Calculated properties

1. Be2K3N5 (Aea2): a learned potential, harmonic, on a structure that the potential relaxed and DFT didn't frequency of the softest zone-centre optic mode with a machine-learning interatomic potential (negative when imaginary) 77 1/cm, ML-potential frequency of the top Gamma-point phonon excluding the LO shift 2104 1/cm, phonon ω_min over cell-doubling q (ML potential, < 0 if imaginary) 41 1/cm, imaginary soft-mode frequency from an ML potential (most negative value, 0 if none) 0 1/cm, MLIP maximum phonon frequency 2127 1/cm, first moment of the normalised phonon DOS from a machine-learned potential 454 1/cm
2. CaLi2SiO4 (Cm): DFT-PBEsol maximum longitudinal piezoelectric stress coefficient 0.74 C m⁻², piezoelectric charge coefficient d33 along the direction of its maximum 13.1 pC/N, largest g33 over all crystal orientations 104.7 mV m/N, max. piezoelectric shear coefficient d_shear 38.9 pC/N, hydrostatic piezoelectric strain constant 1.6 pC/N, max. k_t² 4.5 %
3. K2SiH2F4 (Imm2): DFT-r2SCAN ε_elec from r2SCAN 2.08
4. AuCdSeCl (C2/m): r2SCAN+rVV10 net magnetic moment μ 0.00 Bohr magnetons per atom
5. Bi4Pb3Ba (P4/mmm): r2SCAN+rVV10, from the optical spectrum Drude plasma frequency 5.35 eV
6. Ti2NdNaO6 (Pmc2_1): DFT-r2SCAN (remark: 4f levels left out) calculated Eg^dir 3.13 eV
7. CuCs3Ge4 (Pmmn): DFT-HSE06 calculated VBM–CBM gap 1.40 eV
8. TaRa2TlO6 (Fm-3m): r2SCAN, averaged at 300 K ⟨mh*⟩ 0.87 m0
9. MgLiPO4 (I-4): DFT-r2SCAN ε(0) 4.8 [experimental value: MgLiPO4 (Pnma): static permittivity 6.4 (ceramic, microwave, sintered at 950 C for 2 h)]
10. Ge2P2Se6 (R-3): DD-RSH-CAM with spin-orbit coupling calculated VBM–CBM gap 1.59 eV
11. HfBa2SbO6 (R3m): r2SCAN with independent particles and HSE06's gap, at long wavelengths long-wavelength birefringence in the independent-particle approximation 0.021, static refractive index in the independent-particle approximation 2.12
12. TaSeS (P3m1): r2SCAN+rVV10 hyperbolic bandwidth 0.12 eV, metric chroma (C*) 25, L* colour parameter 69, a* (CIE 1976 L*a*b*) 4, b* value 24, minimum plasma frequency over polarization directions 1.93 eV
13. SnZnS2 (Pnma): DFT-r2SCAN volumetric mass density 4.40 g/cm^3, cohesive energy Ec 3.36 eV per atom
14. Ruddlesden–Popper TiLaKO4: DD-r2SCANH with spin-orbit coupling calculated VBM–CBM gap 5.10 eV [experimental value: band gap 4.09 eV (powder)]
15. VSbO4 (I41/a): r2SCAN, of the electrons alone, at long wavelengths refractive index n 2.969, Δn 0.444
16. Ti2Y2LiO5S2 (Immm): DFT-r2SCAN mean atomic volume 14.0 Å³/atom [experimental value: volume 13.95 Å³/atom (diffraction)]
17. VAuBe4 (P-3m1): DFT-r2SCAN formation energy from the elements -0.20 eV per atom
18. InPd4LiSi (P4/mmm): DFT-r2SCAN ρ(300 K) 7.4 uOhm cm
19. In3AlSe5S (P1): r2SCAN+rVV10 net magnetic moment μ 0.00 Bohr magnetons per atom
20. Co2ScGe2 (I4/mmm): DFT-PBEsol net magnetic moment μ 0.00 Bohr magnetons per atom
21. Nb2MgO4 (Imm2), temperature: 300: DFT-r2SCAN highest principal lattice thermal conductivity (LTC) at room temperature from an r2SCAN phonon BTE calculation 39.64 W m⁻¹ K⁻¹, lattice thermal conductivity along the least conductive direction at room temperature (r2SCAN) 7.42 W m⁻¹ K⁻¹, ratio of the largest to the smallest principal lattice thermal conductivity at room temperature calculated with r2SCAN 5.3, direction-averaged phonon thermal conductivity of the isotopically pure crystal at room temperature from the Boltzmann transport equation with r2SCAN 26.39 W m⁻¹ K⁻¹, average frequency-normalised phonon broadening at room temperature at the r2SCAN level 0.7 %, ratio of coherence conductivity κc to total lattice thermal conductivity κL at room temperature (BTE with the r2SCAN functional) 1 %
22. SnGaAgSe4 (I-4): r2SCAN+rVV10 formation energy from the elements -0.47 eV per atom
23. perovskite ScYO3: DFT-HSE06 calculated Eg^dir 6.33 eV
24. AgI (P3m1): DFT-r2SCAN mean atomic volume 32.7 Å³/atom [experimental value: AgI (P6mm): volume 34.45 Å³/atom (diffraction)]
25. Na2BaSnS4 (I-42d): GW (G₀W₀@r2SCAN) calculated VBM–CBM gap 3.61 eV [experimental value: band gap 3.27 eV (powder)]
26. Pb2TlPdI (P4/mmm): r2SCAN+rVV10 mean atomic volume 31.4 Å³/atom
27. ZnHgLi (Pnma): DFT-r2SCAN net magnetic moment μ 0.00 Bohr magnetons per atom
28. Zn2(SeO3)Cl2 (Pccn): r2SCAN+rVV10 mean atomic volume 18.0 Å³/atom [experimental value: volume 18.69 Å³/atom (diffraction)]
29. corundum-type Ta2Mg4O9 (P-3c1): DFT-r2SCAN mean atomic volume 10.7 Å³/atom [experimental value: volume 10.82 Å³/atom (diffraction)]
30. KAgBeF4 (I-4): r2SCAN+rVV10 mean atomic volume 14.5 Å³/atom
31. IrPtSe4 (P2/m): optB86b-vdW volumetric mass density 9.62 g/cm^3, energy relative to the most stable decomposition products 5 meV/atom, DOS at EF 0.28 per eV per atom
32. HgSrNa2Sb2 (P3m1): DFT-PBEsol direction-averaged CLTE (PBEsol, full QHA, T = 300 K) 28.6 10⁻⁶/K, PBEsol thermal expansion mode cancellation ratio −α_neg/α_pos at room temperature 0.0 %